Sn2SSe3 (space group P-3m1), +1% biaxial strain in the (0001) plane, other dimensions held
functional: PBE+D3
theoretical smallest direct gap: 0.723 eV

BaMg2P2 (space group #164)
functional: HSE06
theoretical smallest direct gap: 2.499 eV

MgCdSe2 (space group #160), ε_biax = +1% in the (10-10) plane
functional: PBE0@PBE
theoretical smallest direct gap: 2.653 eV

ZnInAlO4 (space group #74), -4.5% strain along [010], no Poisson relaxation
functional: HSE03
theoretical smallest direct gap: 3.933 eV

In3Al3AsSb5 (space group #25), ε_biax = +2% in the (001) plane
functional: HSE06@PBE
theoretical smallest direct gap: 0.876 eV

Ba2LiInO4 (space group P4/mmm)
functional: HSE06@PBE
theoretical smallest direct gap: 3.409 eV

GaAlN2 (space group #156), ε_biax = -1% in the (0001) plane
functional: PBE
theoretical smallest direct gap: 2.480 eV

Rb2O6IBr (space group #160), ε_biax = +1% in the (10-10) plane
functional: HSE06@PBE
theoretical smallest direct gap: 4.667 eV

rutile GeO2 (space group #136)
functional: GW (G₀W₀@PBE)
theoretical smallest direct gap: 3.289 eV
measured: band gap 4.6 eV (rutile)

InGaAl2P4 (space group #6)
functional: HSE06@PBE
theoretical smallest direct gap: 2.093 eV

KSrCO3F (space group #187), ε_biax = +3% in the (11-20) plane
functional: PBE0@PBE
theoretical smallest direct gap: 6.442 eV
measured: unstrained KSrCO3F (P-6m2): optical gap 6.36 eV (single crystal, UV transmission cut-off wavelength)

Cd4SSe2Te (space group #156)
functional: PBE
remark: doubtful: the gap is so narrow that the bands may be crossed or inverted
theoretical smallest direct gap: 0.034 eV

KBiZr2O6 (space group #25), +1.2% uniaxial strain parallel to [010]
functional: PBE0@PBE
theoretical smallest direct gap: 5.484 eV

LiCuO (space group #63)
functional: PBE
theoretical smallest direct gap: 1.338 eV

α-CsCl
functional: PBE
theoretical smallest direct gap: 5.026 eV
measured: band gap 8.3 eV

B2 CsAu, 4 GPa
functional: PBE+D3(BJ)
theoretical smallest direct gap: 0.846 eV

KScZr2O6 (space group #123)
functional: HSE06
theoretical smallest direct gap: 3.437 eV

BaSe3 (space group P-421m), +3% uniaxial strain along [100]
functional: GLLB-SC
theoretical smallest direct gap: 1.832 eV
measured: unstrained BaSe3 (P-421m): smallest direct gap 1.7 eV (powder, optical absorption edge)

K2BaSi4 (space group #46), ε_biax = +1.5% in the (001) plane
functional: PBE
theoretical smallest direct gap: 1.330 eV

InGaAl2N4 (space group P-42m), at 7.5 GPa
functional: GW (G₀W₀@PBEsol)
theoretical smallest direct gap: 3.020 eV

wurtzite BeO (space group P63mc), +1.12% shear strain between [0001] and [11-20]
functional: HSE06
theoretical smallest direct gap: 9.499 eV
measured: unstrained BeO (P63mc): band gap 10.6 eV

In2AlSb3 (space group #119)
functional: HSE06@PBE
theoretical smallest direct gap: 0.766 eV

willemite-II Si3N4, +1% uniaxial strain parallel to [001]
functional: PBE
theoretical smallest direct gap: 4.191 eV
measured: unstrained Si3N4 (Fd-3m): band gap 4.85 eV (powder, soft X-ray emission and absorption)

Hf2ZrGeO8 (space group #38)
functional: TPSS
theoretical smallest direct gap: 2.631 eV

SnLa2TiO6 (space group #148)
functional: HSE06
theoretical smallest direct gap: 2.107 eV

Cd2ZnSe3 (space group I-4m2)
functional: HSE06
theoretical smallest direct gap: 1.774 eV
measured: Cd2ZnSe3 (alloy, P63mc): band gap 1.99 eV (295 K, photoluminescence)

Sr2SbCl (space group P3m1), on the lattice of Ca2SbCl
functional: LDA
theoretical smallest direct gap: 1.063 eV

WMoS2Se2 (space group #187), 6 GPa
functional: PBE0
theoretical smallest direct gap: 2.041 eV
measured: WMoS2Se2 (alloy, P63/mmc): optical gap 1.74 eV (nanostructure, UV-Vis absorbance)

InGaAl4P6 (space group P3m1)
functional: PBEsol
theoretical smallest direct gap: 1.415 eV

NaAg3Li4S4 (space group #215), ε_biax = -1% in the (001) plane
functional: HSEsol
theoretical smallest direct gap: 2.025 eV

AlB7N8 (space group #187), 1 GPa
functional: HSE06@PBE
theoretical smallest direct gap: 4.062 eV

TiOF2 (space group #123), 6 GPa
functional: HSE06
theoretical smallest direct gap: 3.906 eV